DFT results

1. LiAuS (Cmme): r2SCAN meta-GGA maximum phonon frequency at Γ (simulation cell) 379.3 cm^-1
2. NbRh (P4/mmm), -0.8% biaxial strain in the (100) plane: r2SCAN meta-GGA lowest zone-center optical phonon frequency (negative if imaginary) 156.5 cm^-1
3. Zr2ZnN (P63/mmc): WC (remark: doubtful: it includes the strain energy of another functional's geometry) E_f -1.1 eV atom⁻¹
4. Cu3Ag (P-6m2): r2SCAN meta-GGA room-temperature resistivity 3 uOhm cm
5. AlSBr (Pmn21), on the lattice of GaSBr: MACE-MPA-0+D3(BJ) (machine-learned potential) (remark: without LO-TO splitting) highest Γ-point phonon frequency 465 cm^-1
6. Sr3Fe2PbO9 (P-3m1): GGA-PBEsol (remark: doubtful: it relaxed to a cell whose proportions differ from the given one's by over 8%) polycrystalline transverse sound velocity 2.979 km s⁻¹, θD^el 419.3 K
7. ZrPd2Al (Immm): GGA-PBEsol mean atomic volume 16 Å3/atom
8. ordered Rb0.6Na0.4I (Immm): r2SCAN+D3(BJ)-ATM E_f -1.8 eV atom⁻¹
9. Mg3Zn3S2Te4 (P1): DFT-LDA E_f -0.7 eV atom⁻¹
10. Ca2Sn3Al (Cm), on the lattice of Ca2Ga3Al: r2SCAN meta-GGA mean NN distance 2.718 Å, average Sn-site bond length (10 nearest neighbors) 3.039 Å
11. Ba4BiP3O10 (P1): r2SCAN meta-GGA E_f -2.5 eV atom⁻¹
12. MgHg3S4 (P-43m): TM E_f -0.5 eV atom⁻¹
13. BaCu2 (Fd-3m): GGA-PBEsol Drude plasma energy ħω_p averaged over directions 2.764 eV, orientationally averaged ρλ figure of merit 27.96 10⁻¹⁶ Ω m², ν (Hill average) 0.352, polycrystalline longitudinal sound velocity 3.229 km s⁻¹, polycrystalline transverse sound velocity 1.542 km s⁻¹, θD^el 190.5 K
14. La2Bi (I4/mmm): HSE06 hybrid DFT calculated band gap 0.0 eV
15. Sr2CuInO3Se (P4/nmm): GW (G0W0 from r2SCAN) calculated minimum direct band gap 1.466 eV [expt.: band gap 1.88 eV (powder, diffuse reflectance)]
16. HfSnTe4 (I-4): r2SCAN meta-GGA effective mass of electrons 0.51 m0
17. Cs2KInCl6 (R-3): r2SCAN+D3(BJ) calculated minimum direct band gap 4.333 eV
18. Al3As2Sb (P31m): GGA-PBEsol (remark: doubtful) ε(0) 12
19. Mg2Cd3S2Se3 (R3m): GGA-PBEsol (remark: doubtful) average high-frequency dielectric constant 6.032, directionally averaged long-wavelength refractive index 2.456
20. Eu4MgSe2Te3 (R3m): HISS largest on-site spin moment 6.963 μ_B
21. Na2ScAsS4 (P2/m), on the lattice of Na2ScSbS4: GGA-PBEsol calculated minimum direct band gap 1.616 eV
22. La3SnO (Pm-3m): AM05 (remark: without LO-TO splitting) highest Γ-point phonon frequency 360 cm^-1
23. Sn3Si2C3 (Fmm2), on the lattice of Ge3Si2C3: PET-MAD-S 1.6 (machine-learned potential) lowest zone-center optical phonon frequency (negative if imaginary) 106.7 cm^-1
24. Sr2AgSb (R-3m): GGA-PBEsol bulk modulus 38 GPa
25. Sr2MgAlIn2 (Cm), +2.25% uniaxial strain along [010]: PET-OMAD-S (machine-learned potential) strain energy Es 2.204 meV atom⁻¹, tension-positive uniaxial stress 1.288 GPa
26. In4Al4NAs7 (R3m): r2SCAN meta-GGA E_f -0.4 eV atom⁻¹
27. wurtzite boron monoarsenide: r2SCAN meta-GGA mean atomic volume 14 Å3/atom [expt.: BAs (F-43m): volume 13.63 Å³/atom (diffraction)]
28. Hf2N2Se (P-3m1): RPA@r2SCAN ΔE relative to P63/mmc 16.61 meV atom⁻¹
29. Cu2CdGeS2Se2 (Fmm2), -2.4% biaxial strain in the (001) plane: r2SCAN meta-GGA (remark: without LO-TO splitting) highest Γ-point phonon frequency 349 cm^-1
30. K2CuBr (Cmcm): GGA-PBEsol (remark: without LO-TO splitting) highest Γ-point phonon frequency 244 cm^-1
31. CaPdO3 (P63mc): DSH calculated band gap 4.7 eV
32. Mg2Ag2Ga2Se3S3 (P1): r2SCAN meta-GGA effective mass of electrons 0.19 m0